DFT results

scheelite-type LuO₄V (I4₁/a), +1% uniaxial strain along [110] by PBEsol → cell volume per atom 11.2 Å³/atom; vs experiment: unstrained LuO4V (I41/amd): volume = 12.80 Å³/atom (298 K, diffraction)
BBaS₄Y (C2/m), on the lattice of BaBiBS4 by PBEsol → electron effective mass m* 0.64 mₑ
HfCr4Al3 (P4/mmm), on the lattice of TaCr4Al3 by rVV10 → magnetic moment 1.14 μ_B/atom
C₂₁H₁₂OTe₂ (P2/c) by r2SCAN+D3(BJ) → formation enthalpy 0.04 eV atom⁻¹
C₃H₉ISn (P2₁/m), at 3 GPa by rVV10 → calculated Eg 2.93 eV
InRhCo2C (P4/mmm) by PBEsol → formation enthalpy -0.09 eV atom⁻¹
ClHg₂N (P6₃/mmc) by r2SCAN → electron effective mass m* 0.34 mₑ
IrGe (Pnma), at 9 GPa by r2SCAN → lattice parameter a 5.568 angstrom, b-axis lattice constant 3.434 angstrom, cell length c 6.259 angstrom, density ρ 14.70 g/cm³, average nearest-neighbor distance 2.464 angstrom, shortest bond length from Ge to its first coordination sphere 2.464 angstrom; vs experiment: IrGe (Pnma): a = 5.611, b = 3.49, c = 6.281 Å (diffraction, on the paper's own axes)